| crystal | symmetry | observed | method | bulk elastic modulus [GPa] |
|---|---|---|---|---|
| Ca2CoGa4Ge2 | No. 139 | - | r2SCAN meta-GGA | 71 |
| inverse spinel Zn2SnO4 | Imma | Zn2SnO4 (inverse cubic spinel, Fd-3m): bulk modulus = 150 GPa (300 K, high-pressure synchrotron powder XRD) | r2SCAN meta-GGA | 163 |
| delafossite AgScO2 | R-3m | - | r2SCAN meta-GGA | 137 |
| BaCuB2O5 | C2 | - | r2SCAN+U | 62 |
| TiNb3N4 | Pm-3m | - | r2SCAN meta-GGA | 319 |
| Ba(BrO3)2 | No. 15 | - | r2SCAN+rVV10 | 24 |
| Hf4BN2 | No. 166 | - | r2SCAN meta-GGA | 201 |
| ScTi9N9 | No. 2 | - | r2SCAN meta-GGA | 259 |